Formula  Space group  Method  Remark  Result  measured
rhombohedral NiPtS₂Br₂  R3̄m  HSE06  -  theoretical minimum direct band gap 2.52 eV  -
trigonal GaPHI  P3m1  HSE06  -  theoretical minimum direct band gap 1.36 eV; theoretical Eg (with SOC) 1.00 eV  -
tetragonal Al₂TeO₆  P4₂/mnm  HSE06  -  theoretical minimum direct band gap 4.41 eV; theoretical Eg (with SOC) 4.41 eV; crystal density 5.35 g cm⁻³; signed distance to the hull of all other phases (positive above) -124 meV/atom  -
monoclinic Tl₂SiTe₂Se  P2₁/c  HSE06  -  theoretical minimum direct band gap 1.04 eV  -
niobium trisulfide-I  P1̄  HSE06+D3  -  theoretical minimum direct band gap 1.30 eV; crystal density 4.36 g cm⁻³; signed distance to the hull of all other phases (positive above) -44 meV/atom  density 4.143 g/cm³ (distorted ZrSe3 type); NbS3 (type II, P21/m): band gap 0.38 eV (Peierls gap 2Δ of the charge-density-wave state)
hexagonal MgNi₃O₇  P6₃  HSE06  -  theoretical minimum direct band gap 2.61 eV  -
cubic ordered Sr₀.₂₅Ca₀.₇₅Te  Pm3̄m  r2SCAN  -  theoretical minimum direct band gap 2.01 eV  -
monoclinic Cs₂LiAsO₃  P2₁/m  HSE06  -  theoretical minimum direct band gap 4.08 eV; theoretical Eg (with SOC) 3.96 eV; crystal density 4.15 g cm⁻³; signed distance to the hull of all other phases (positive above) 19 meV/atom  -
monoclinic CaP₄  P2₁/c  HSE06  -  theoretical minimum direct band gap 1.71 eV  -
monoclinic mercurous tungstate  C2/c  HSE06  -  theoretical minimum direct band gap 3.13 eV; theoretical Eg (with SOC) 2.98 eV; crystal density 9.17 g cm⁻³; signed distance to the hull of all other phases (positive above) -30 meV/atom  -
cubic Ba₂CeGeO₆  Fm3̄m  PBEsol  -  theoretical minimum direct band gap 2.10 eV  -
trigonal Ca₃Tm₁₂H₄O₁₂F₁₄  P3̄m1  HSE06  4f levels left out  theoretical minimum direct band gap 4.56 eV; theoretical Eg (with SOC) 2.43 eV  -
orthorhombic gallium oxychloride  Pbca  HSE06  -  theoretical minimum direct band gap 4.35 eV; crystal density 3.00 g cm⁻³; signed distance to the hull of all other phases (positive above) -28 meV/atom  -
triclinic Al₄O₃(AsO₄)₂  P1̄  HSE06  -  theoretical minimum direct band gap 4.76 eV  -
Al3V8(BO3)11  R32  HSE06  -  theoretical minimum direct band gap 3.07 eV  -
tetragonal CuBTe₂  I4̄2d  HSE06  -  theoretical minimum direct band gap 1.93 eV  -
orthorhombic strontium metaborate  Pbca  r2SCAN  -  theoretical minimum direct band gap 5.67 eV  -
monoclinic TlBiO₂  Pm  HSE06  -  theoretical minimum direct band gap 1.73 eV  -
monoclinic Cs₅SnBi₂P  P2₁/c  HSE06  -  theoretical minimum direct band gap 0.91 eV; theoretical Eg (with SOC) 0.57 eV  -
hexagonal WB₂S₄  P6₃/mmc  HSE06  -  theoretical minimum direct band gap 2.65 eV; theoretical Eg (with SOC) 2.01 eV  -
monoclinic Y₃SbTe₆  C2/m  HSE06  -  theoretical minimum direct band gap 1.99 eV; theoretical Eg (with SOC) 1.48 eV  -
tetragonal Zr₂(BO₄)(AsO₄)  I4̄m2  HSE06  -  theoretical minimum direct band gap 5.14 eV  -
WMoSe2S2  P-6m2  HSE06+D3  -  theoretical minimum direct band gap 1.06 eV; crystal density 7.74 g cm⁻³; signed distance to the hull of all other phases (positive above) 57 meV/atom  WMoSe2S2 (alloy, P63/mmc): optical gap 1.74 eV (nanostructure, UV-Vis absorbance)
orthorhombic Ba₃Bi₄  Fdd2  HSE06  -  theoretical minimum direct band gap 0.62 eV  -
Ru2SeS3  R-3  HSE06  -  theoretical minimum direct band gap 1.65 eV  -
Li2AgPO4  Pmn21  HSE06  -  theoretical minimum direct band gap 4.78 eV; crystal density 4.06 g cm⁻³; signed distance to the hull of all other phases (positive above) 8 meV/atom  -
orthorhombic CsRb₂VTe₄  Pnma  HSE06  -  theoretical minimum direct band gap 1.56 eV  -
triclinic Ca₂Se₇O₁₆  P1  HSE06  -  theoretical minimum direct band gap 4.68 eV; theoretical Eg (with SOC) 4.65 eV  -
monoclinic Na₂PdTeS  Cm  HSE06  -  theoretical minimum direct band gap 1.98 eV  -
monoclinic MgWMoN₄  P2/m  HSE06  -  theoretical minimum direct band gap 2.25 eV  -
orthorhombic ordered Sn₀.₅Ge₀.₅O₂  Cmmm  HSE06  -  theoretical minimum direct band gap 2.97 eV; theoretical Eg (with SOC) 2.97 eV  -
monoclinic Cs₂SnTe₃  C2/m  HSE06  -  theoretical minimum direct band gap 1.65 eV  -